Crystal, Space group, System, Functional, Volume [Å³/atom], experimental value
Ca2NiAsO6, I4/m, -, PBE+U, 11, -
Fe4CoGa5, P4/mmm, "(001) biaxial strain, ε = -2%", GGA-PBEsol, 11, -
PdCdIn4, P4/mmm, -, vdW-DF3-opt2, 25, -
Pd2Si (palladium silicide), P-62m, uniaxial [11-20] strain of -0.75%, DFT-LDA, 14, unstrained Pd2Si (P-62m): volume 13.94 Å³/atom (diffraction)